First-principles data

NiHf₆Ge₂ in P6̄2m, no. 189, -0.5% uniaxial strain along [0001] | DFT (PBEsol) (remark: without LO-TO splitting) | top zone-centre optical mode: 226 cm-1
GaCuS₂ in P6₃/mmc, no. 194 | DFT (PBEsol) (remark: without LO-TO splitting) | top zone-centre optical mode: 460 cm-1 [lab value: GaCuS2 (chalcopyrite, I-42d): highest zone-centre phonon = 372 cm⁻¹ (Raman spectroscopy)]
alpha-quartz GeO₂, -1.5% biaxial strain in the (0001) plane | PET-OMAD-S (machine-learned potential) (remark: without LO-TO splitting) | top zone-centre optical mode: 895 cm-1 [lab value: unstrained GeO2 (P3121): highest zone-centre phonon = 960 cm⁻¹ (Raman)]
HfCs₂Cl₆ in Fm3̄m, no. 225 | PET-OMat-S (machine-learned potential) (remark: without LO-TO splitting) | top zone-centre optical mode: 315 cm-1
SbGeSi₆ in R3, no. 146 | PET-OMat-S (machine-learned potential) (remark: without LO-TO splitting) | top zone-centre optical mode: 445 cm-1
In₂RaBr₆ in R3, no. 146 | HSE06+D3(BJ) (remark: without LO-TO splitting) | top zone-centre optical mode: 230 cm-1
Al₂In₃P₃As₂ in Imm2, no. 44 | hybrid DFT (HSE06) (remark: without LO-TO splitting) | top zone-centre optical mode: 421 cm-1
MoKCs₂Cl₆ in Fm3̄m, no. 225 | DFT (PBEsol) (remark: without LO-TO splitting) | top zone-centre optical mode: 314 cm-1
AgMo₃ in P2/m, no. 10 | DFT (r2SCAN) (remark: without LO-TO splitting) | top zone-centre optical mode: 237 cm-1
Bi₂O₂Te in I4/mmm, no. 139, +0.8% biaxial strain in the (110) plane | DFT (r2SCAN) (remark: without LO-TO splitting) | top zone-centre optical mode: 397 cm-1
2H-SnS₂, +0.8% biaxial strain in the (10-10) plane | BEEF-vdW (remark: without LO-TO splitting) | top zone-centre optical mode: 328 cm-1 [lab value: unstrained SnS2 (P-3m1): highest zone-centre phonon = 339 cm⁻¹ (single crystal, room-temperature far-infrared reflectivity)]
Ag₂Ti in P4/nmm, no. 129 | SevenNet-l3i5 (machine-learned potential) (remark: without LO-TO splitting) | top zone-centre optical mode: 289 cm-1
LiKSe in P6̄m2, no. 187 | WC (remark: without LO-TO splitting) | top zone-centre optical mode: 399 cm-1
VRu2 in Immm, +0.8% biaxial strain in the (100) plane | DFT (PBEsol) (remark: without LO-TO splitting) | top zone-centre optical mode: 232 cm-1
Ga₃CuY₂ in Cm, no. 8 | PET-OMAD-S (machine-learned potential) (remark: without LO-TO splitting) | top zone-centre optical mode: 222 cm-1
Sr2In2Si2PN5 in P1 | MACE-MPA-0+D3(BJ) (machine-learned potential) (remark: without LO-TO splitting) | top zone-centre optical mode: 774 cm-1
In₂ScAlN₄ in Cmmm, no. 65 | MACE-MPA-0 (machine-learned potential) (remark: without LO-TO splitting) | top zone-centre optical mode: 595 cm-1
Ga₂Se₂S in Cm, no. 8, -1.5% biaxial strain in the (100) plane | r2SCAN+D3(BJ) (remark: without LO-TO splitting) | top zone-centre optical mode: 358 cm-1
TaLaPb₂O₆ in R3̄, no. 148 | DFT (r2SCAN) (remark: without LO-TO splitting) | top zone-centre optical mode: 763 cm-1
YLaAl2Si2 in P-3m1 | hybrid DFT (HSE06) (remark: without LO-TO splitting) | top zone-centre optical mode: 450 cm-1
InSi₅ in P4/mmm, no. 123 | hybrid DFT (HSE06) (remark: without LO-TO splitting) | top zone-centre optical mode: 368 cm-1
rhombohedral MoS₂, +2% uniaxial strain along [1-100] | HSE06+D3 (remark: without LO-TO splitting) | top zone-centre optical mode: 491 cm-1 [lab value: unstrained MoS2 (P63/mmc): highest zone-centre phonon = 470 cm⁻¹ (300 K, infrared reflectivity)]
BiBa₂K₂Sb in P4̄m2, no. 115, -2.25% biaxial strain in the (100) plane | r2SCAN+D3(BJ)-ATM (remark: without LO-TO splitting) | top zone-centre optical mode: 134 cm-1
Li3Cl2At in Imm2 | DFT (PBEsol) (remark: without LO-TO splitting) | top zone-centre optical mode: 379 cm-1
SnGe₅Se₅Te in P3m1, no. 156, at 1 GPa | DFT (PBEsol) (remark: without LO-TO splitting) | top zone-centre optical mode: 192 cm-1
TiZrS3Se in Cm | r2SCAN+D3(BJ) (remark: without LO-TO splitting) | top zone-centre optical mode: 343 cm-1
ZrBaSe₃ in Cmmm, no. 65 | DFT (PBEsol) (remark: without LO-TO splitting) | top zone-centre optical mode: 234 cm-1
AlInPAs in Pmm2, no. 25, +1.5% uniaxial strain along [001], other dimensions held | GFN1-xTB (tight binding) (remark: without LO-TO splitting) | top zone-centre optical mode: 383 cm-1
RbNaMgO2 in C2/c | DFT (PBEsol) (remark: without LO-TO splitting) | top zone-centre optical mode: 556 cm-1
OsSc₂Ca₃ in P4/mmm, no. 123 | DFT (PBEsol) (remark: without LO-TO splitting) | top zone-centre optical mode: 294 cm-1
Li2GeF6 in P-31m | DFT (PBEsol) (remark: without LO-TO splitting) | top zone-centre optical mode: 591 cm-1
AlYZn4 in P6/mmm | DFT (PBEsol) (remark: without LO-TO splitting) | top zone-centre optical mode: 226 cm-1